DFT results

| Compound | Space group | System | measured | Functional | Remark | Result |
|---|---|---|---|---|---|---|
| Hf2CSe MAX phase(11-20) surface | - | 8.5 Å thin film | - | HSEsol | - | density of states within about 0.2 eV of the Fermi energy 0.423 states/eV per atom |
| NiCuAl | I4mm | - | - | r²SCAN | - | ΔEf -0.36 eV/atom |
| AgSn2TeSe3 | R-3m | neutral Ag vacancy, 28-atom cell | - | optB88-vdW | - | density of states within about 0.4 eV of the Fermi energy 0.369 states/eV per atom |
| Sn4Cu6Pd5Co | Fmmm, no. 69 | - | - | r²SCAN | - | ΔEf -0.19 eV/atom |
| GaFeMn6N2 | Fm-3m, no. 225 | neutral Ga on the Mn site, 40-atom supercell, referenced to the pure elements | - | PBEsol | doubtful | formation enthalpy 2.31 eV |
| Nb2CN(11-20) surface | P-6m2, no. 187 | 7.5 Å thin film | - | PBEsol | - | work function Φ 4.07 eV |
| Al3Rh2Hf3 | P-62m, no. 189 | - | - | r²SCAN | - | a 7.129 angstrom; c-axis length 3.262 angstrom |
| ScPd | Pm-3m | neutral O interstitial, 32-atom cell | - | PBEsol | - | density of states within about 0.4 eV of the Fermi energy 0.687 states/eV per atom |
| AgCo7 | P1, no. 1 | - | - | PBEsol | - | density of states within about 0.4 eV of the Fermi energy 0.993 states/eV per atom; spin polarization near the Fermi level -60.35 %; maximum spin magnetic moment on a single atom 1.662 Bohr magnetons |
| AuInTe2 | P21 | (100) surface, 6.8 Å film | - | r²SCAN | - | valence band maximum below the vacuum level 5.55 eV |
| Al2Zn9Y3 | C2/m, no. 12 | Pb atom occupying an Al lattice site, 1 of 4 replaced | - | mBEEF | doubtful: it includes the strain energy of another functional's geometry | ΔE_sub 0.60 eV |
| SnAg2Ba2 | C2/c, no. 15 | - | - | BLYP+D3 | doubtful: it includes the strain energy of another functional's geometry | ΔEf -0.54 eV/atom |
| Ag3PTe4(100) surface | Pmn21, no. 31 | 17.3 Å thin film | - | HSE03 | - | calculated band-gap energy 1.15 eV |
| MoYN3(110) surface | P21/m, no. 11 | 11.9 Å thin film | - | vdW-DF-cx | - | valence band maximum below the vacuum level 5.53 eV |
| FeCo4NiPd2 | Cm | - | - | r²SCAN | - | calculated band-gap energy 0.00 eV |
| tetragonal AuCsBr3 perovskite(100) surface | - | 11.5 Å thin film | bulk AuCsBr3 (I4/mmm): band gap = 1.6 eV (optical measurement) | HSE06@PBE | - | calculated direct band gap 1.662 eV |
| AlZr2HfC | Cmc21, no. 36 | - | - | r2SCAN+SOC | doubtful: it includes the strain energy of another functional's geometry | ΔE_mix vs. Cmcm Zr3AlC and Cmcm Hf3AlC 0.956 meV atom⁻¹ |
| AuSb3Se3 | P21/m | Bi substituting for Sb (next to 2 Au and 3 Se), 1 in 12 | - | rev-vdW-DF2 | - | density of states within about 0.4 eV of the Fermi energy 0.367 states/eV per atom |
| ScHCl | R-3m | Bi substituting for Sc, 1 in 8 | - | PET-OMAD-S (machine-learned potential) | doubtful: it includes the strain energy of another functional's geometry | ΔE_sub 4.43 eV |
| KIBr2(11-20) surface | R-3m, no. 166 | 7.9 Å thin film | - | HISS | - | calculated direct band gap 3.433 eV |
| ZrHfSr2O6 | P4/m, no. 83 | - | - | PBEsol | - | polycrystalline longitudinal sound velocity 6.665 km s⁻¹; polycrystalline shear wave velocity 3.887 km s⁻¹; Debye temperature (elastic) 537.4 K |
| HfZr3Sb2P2 | P3m1 | S substituting for P (next to 3 Hf and 3 Zr), 1 in 8 | - | PBEsol | - | ΔE_sub -0.24 eV |
| CdNa6Ge2 | C2/m, no. 12 | Al atom occupying a Cd lattice site, 1 of 4 replaced | - | PBEsol | - | ΔE_sub 0.38 eV |
| SnGeSe4 | C2/c, no. 15 | 2D form, 2L | - | LDA | - | E_vac − E_CBM 5.83 eV |